TiSnS2Se2 in P3m1 by rev-vdW-DF2 -> volume 22.6 Å³/atom
hexagonal BaLu2Ti in P-6m2, no. 187 by PBEsol -> volume 28.3 Å³/atom
orthorhombic Hf3ZrO8 in Pmm2, no. 25, under uniaxial strain of -0.5% in the [001] direction by PET-MAD-S 1.6 (machine-learned potential) -> volume 11.1 Å³/atom
trigonal SnTiS3Se in P3m1, no. 156, at 6 GPa by vdW-DF-cx -> volume 18.8 Å³/atom
Nowotny–Juza lithium zinc phosphide by LDA -> volume 14.7 Å³/atom [experiment: volume 16.08 Å³/atom (diffraction)]
AgSbSe2 in P3m1 by PBEsol -> volume 28.8 Å³/atom
Fe7Co in C2/m, +1.5% uniaxial strain along [001] by MACE-MPA-0 (machine-learned potential) -> volume 11.9 Å³/atom
LaPbPI2 in P-6m2 by rVV10 -> volume 45.3 Å³/atom
rhombohedral Mg2STe in R3m, no. 160 by RPBE -> volume 29.8 Å³/atom
trigonal HfZrTiN3 in P3m1, no. 156, (0001) in-plane biaxial strain of -0.5% by PET-OMat-S (machine-learned potential) -> volume 11.1 Å³/atom
hexagonal InBN2 in P-6m2, no. 187 by rev-vdW-DF2 -> volume 16.9 Å³/atom
Mg3ZnO4 in Cmmm by PBEsol+D3(BJ) -> volume 9.3 Å³/atom
trigonal Mo2S3Se in P3m1, no. 156, under uniaxial strain of +1.2% in the [1-100] direction by LDA -> volume 17.7 Å³/atom
MgCd3ZnTe5 in Cm by SevenNet-l3i5 (machine-learned potential) -> volume 34.6 Å³/atom
orthorhombic RbKAl2F8 in Cmmm, no. 65 by PBEsol -> volume 13.4 Å³/atom
tetragonal Sr2NbRuO6 in I4/m, no. 87 by vdW-DF -> volume 13.3 Å³/atom
Co3PdSi8 in Cmmm, at 4 GPa by GFN1-xTB (tight binding) -> volume 14.0 Å³/atom
HfO2 in Pca21 by revPBE -> volume 11.4 Å³/atom [experiment: HfO2 (P21/c): volume 11.53 Å³/atom (diffraction)]
rhombohedral Li7NbO6 in R3, no. 146 by PET-OMat-S (machine-learned potential) -> volume 9.5 Å³/atom
orthorhombic Sr2ZrNbO6 in Pmm2, no. 25, at 6 GPa by PBEsol -> volume 13.1 Å³/atom
orthorhombic FeV3O6F2 in Amm2, no. 38 by PBE+U -> volume 11.1 Å³/atom
trigonal Si3CGe2 in P3m1, no. 156, (0001) in-plane biaxial strain of +2.25% by PBEsol -> volume 18.1 Å³/atom
RuO2 in P42/mnm, at 3 GPa by PBE -> volume 10.5 Å³/atom [experiment: RuO2 (P42/mnm) at ambient pressure: volume 10.45 Å³/atom (diffraction)]
orthorhombic Ti2SnSiO8 in Pmmm, no. 47, at 8 GPa by PBEsol -> volume 9.9 Å³/atom
Na2Pt in P63/mmc, +0.5% biaxial strain in the (10-10) plane by MACE-MPA-0 (machine-learned potential) -> volume 21.6 Å³/atom
CdI2-type hafnium(IV) selenide, (0001) in-plane biaxial strain of +1.5% by SevenNet-0+D3(BJ) (machine-learned potential) -> volume 24.6 Å³/atom
tetragonal CSi9 in I-4m2, no. 119 by GFN1-xTB (tight binding) -> volume 19.4 Å³/atom
Ga2Al3Sb5 in C2 by r2SCAN -> volume 29.2 Å³/atom
monoclinic HfTi3Si2Ge2 in Pm, no. 6, at 1.5 GPa by MACE-MPA-0 (machine-learned potential) -> volume 15.8 Å³/atom
TiTa3Co8 in P-4m2 by PET-OMat-S (machine-learned potential) -> volume 12.5 Å³/atom
tetragonal Ga3Al2As3Sb2 in I-4m2, no. 119 by PBE -> volume 26.2 Å³/atom
LaH2F in P6/mmm, +2% uniaxial strain along [11-20] by MS2 -> volume 17.7 Å³/atom